DFT results

Task: estimate the r²SCAN result for the (10-11) surface of V2AlN [P63/mmc].
Answer: surface energy γ 2.06 J/m^2

Q: What does r2SCAN+U give for monoclinic Mo4O11 [No. 7]?
A: The mean atomic volume is 15.4 Å^3/atom.
As measured, Mo4O11 (Pna21) has a volume of 15.03 Å³/atom (diffraction).

Task: estimate the r2SCAN, from the optical spectrum result for monoclinic Nb15K4O24 [No. 12].
Answer: Drude plasma frequency 1.80 eV

Q: What does HSE give for orthorhombic Ca4SbBr5 [No. 65]?
A: The theoretical min. direct gap is 2.50 eV.